Computed values

cubic CuHf3N4 (Pm-3m) by GGA-PBEsol -> lowest optical phonon at the zone centre (negative if imaginary) 87.36 cm⁻¹, electron-phonon coupling constant λ 0.396, electrons' mean free path at 300 K 7.304 nm
Al3GaSb2Bi2 (Fmm2) by MS0 -> computed band gap 0.44 eV
Bi3O4Cl (P4/mmm) by r2SCAN+D4 -> static dielectric constant 35.6
rhombohedral ordered Cd0.4Zn0.6S0.4Te0.6 (R3m), (0001) biaxial strain, ε = +1.6% by DD-RSH-CAM -> computed smallest direct gap 1.317 eV
MgLa4Al (P4/mmm) by GGA-PBEsol -> Drude plasma energy (in the basal plane) 4.179 eV, Drude plasma energy (along c) 2.405 eV, resistivity times mean free path, ρλ (mean over directions) 13.20 10⁻¹⁶ Ω m², resistivity times mean free path, ρλ (in the basal plane) 10.54 10⁻¹⁶ Ω m², resistivity times mean free path, ρλ (along c) 26.64 10⁻¹⁶ Ω m²
tetragonal NbPd2Al3 (P4/mmm) by HSE -> density of states within about 0.2 eV of the Fermi level 0.243 states/eV per atom
cubic Ni3Co (Pm-3m), with the lattice vectors of Ni3Sn by HISS (remark: doubtful: the run may have ended in a false, metastable or unconverged electronic or spin state) -> net magnetic moment 1.18 μB per atom [measured: unstrained Co0.25Ni0.75 (alloy, fcc, Fm-3m): saturation moment per atom = 0.876 μB (298 K)]
trigonal GeSn6C (P3m1) by HSE12s -> density of states within about 0.2 eV of the Fermi level 0.224 states/eV per atom
tetragonal CaPd2Au4 (I4/mmm) by PET-MAD-S 1.6 (machine-learned potential) -> lowest optical phonon at the zone centre (negative if imaginary) 42.58 cm⁻¹
hexagonal MgB2 by mBEEF -> density of states within about 0.4 eV of the Fermi level 0.211 states/eV per atom
SrInGe (C2/m) by GGA-PBEsol -> formation energy -0.51 eV per atom
B2 CoAl (Pm-3m), +1.2% shear strain between [110] and [001] by HSE -> density of states within about 0.2 eV of the Fermi level 0.199 states/eV per atom, mean Fermi velocity 3.568 10⁵ m/s, energy relative to the unstrained cell 0.852 meV/atom, shear stress 2.055 GPa
rhombohedral ZnSiO3 (R32) by HISS -> computed smallest direct gap 6.981 eV
cubic MgPtAgIn (F-43m), with the lattice vectors of MgPtCuIn by WC -> density of states within about 0.2 eV of the Fermi level 0.278 states/eV per atom, mean Fermi velocity 11.97 10⁵ m/s
VSe2 (R-3m) by rev-vdW-DF2 -> net magnetic moment 0.22 μB per atom
RbTaF6 (Fm-3m), +2% uniaxial strain along [001], other dimensions held by PET-OMat-S (machine-learned potential) -> energy relative to the unstrained cell 1.033 meV/atom, uniaxial stress, positive in tension 0.584 GPa
tetragonal TaNbPdNi (P4mm) by r²SCAN -> lattice constant a 3.210 Å, lattice constant c 5.984 Å, density 11.82 g/cm³, mean distance to the nearest neighbour 2.639 Å
LiCu2Si (Fm-3m) by HSE12s+SOC (remark: without LO-TO splitting) -> highest zone-center phonon frequency 421 cm⁻¹
InAlP2 (I-42d), +3% biaxial strain in the (001) plane, other dimensions held by rVV10 -> energy relative to the unstrained cell 19.38 meV/atom, mean in-plane stress, positive in tension 4.109 GPa
rhombohedral SnGe2Sb2Te6 (R3m) by r2SCAN+rVV10 -> formation energy -0.10 eV per atom
LaInSe2 (R-3m) by r²SCAN -> formation energy -1.56 eV per atom
orthorhombic ordered ZnS0.8Se0.2 (Imm2) by N12 -> mean electron effective mass 0.18 electron masses
alpha-AgGaO2 (R-3m) by PET-OMAD-S (machine-learned potential) (remark: without LO-TO splitting) -> highest zone-center phonon frequency 640 cm⁻¹ [measured: highest zone-centre phonon = 674 cm⁻¹ (3-layer polytype, powder, Raman)]
tetragonal Na2BaS2 (I4/mmm) by r2SCAN0 -> computed smallest direct gap 4.309 eV
orthorhombic CsKPdCl4 (Pmmm), +3% (001) biaxial strain, out-of-plane dimension fixed by r²SCAN (remark: without LO-TO splitting) -> highest zone-center phonon frequency 315 cm⁻¹
rhombohedral ordered Cd0.75Zn0.25Se0.5Te0.5 (R3m) by r2SCAN+SOC -> volume 30.3 Å³ per atom
InB3N2As2 (Amm2) by GFN1-xTB (tight binding) (remark: doubtful: it relaxed to a cell whose proportions differ from the given one's by over 8%) -> density of states within about 0.2 eV of the Fermi level 0.272 states/eV per atom
orthorhombic Si7C (Amm2), (010) biaxial strain, ε = -2% by Tersoff (force field) -> volume 16.7 Å³ per atom
Rb2PdF5 (P4/mmm), -1.2% biaxial strain in the (100) plane by r²SCAN -> density of states within about 0.2 eV of the Fermi level 0.064 states/eV per atom, energy relative to the unstrained cell 1.542 meV/atom, mean in-plane stress, positive in tension -1.098 GPa
YPdMgGe2 (I-4m2) by GGA-PBEsol -> density of states within about 0.2 eV of the Fermi level 0.210 states/eV per atom, shear modulus (Hill average) 53.76 GPa, Young's modulus (Hill average) 136.3 GPa, elastic constant C11 151.4 GPa, elastic constant C12 68.85 GPa, elastic constant C13 67.16 GPa
triclinic NaVOBr3Cl (P1) by rVV10 -> shear modulus (Hill average) 11.16 GPa, Young's modulus (Hill average) 27.10 GPa, Poisson's ratio (Hill average) 0.214, longitudinal speed of sound in a polycrystal 2.906 km/s, transverse speed of sound in a polycrystal 1.753 km/s
wurtzite MgTe, (0001) biaxial strain, ε = -1.5% by LAK -> energy relative to the unstrained cell 3.521 meV/atom, mean in-plane stress, positive in tension -1.099 GPa